DFT results

RbLuSe2 in #166 / PBE / atomic volume: 30.0 Å^3/atom; vs measured: volume = 29.06 Å³/atom (153 K, diffraction)
CrP2O6 in I4122 / PBE / atomic volume: 29.2 Å^3/atom
Mg4Ni3O8 in #139 / r2SCAN / atomic volume: 9.5 Å^3/atom
V6O13 in #12 / PBE / atomic volume: 11.6 Å^3/atom; vs measured: volume = 11.49 Å³/atom (diffraction)
SrAl2O4 in P6322 / r2SCAN / atomic volume: 14.0 Å^3/atom; vs measured: SrAl2O4 (P21): volume = 13.71 Å³/atom (diffraction)
Na2NiScO4 in #2 / r2SCAN+U / atomic volume: 10.8 Å^3/atom
CH3PBr2 in #8 / r2SCAN+D4 / atomic volume: 20.1 Å^3/atom
KNa2CuO2 in #107 / PBE / atomic volume: 17.6 Å^3/atom
K3Sc2Sb3 in #12 / r2SCAN / atomic volume: 36.8 Å^3/atom
LiSr2AlO4 in I-4 / HSEsol / atomic volume: 13.1 Å^3/atom
I in P41212 / PBE / atomic volume: 51.8 Å^3/atom; vs measured: I (Cmce): volume = 41.15 Å³/atom (100 K, diffraction)
LiV(OH)6 in R3 / r2SCAN+U+rVV10 / atomic volume: 7.4 Å^3/atom
Li5Yb2Bi2As in I4mm / r2SCAN+rVV10 / atomic volume: 20.9 Å^3/atom
ScReOs in #63 / r2SCAN / atomic volume: 16.8 Å^3/atom
SrMo2Ge2 in I4/mmm / r2SCAN / atomic volume: 19.8 Å^3/atom
RbCoGe2O6 in #162 / r2SCAN+rVV10 / atomic volume: 11.8 Å^3/atom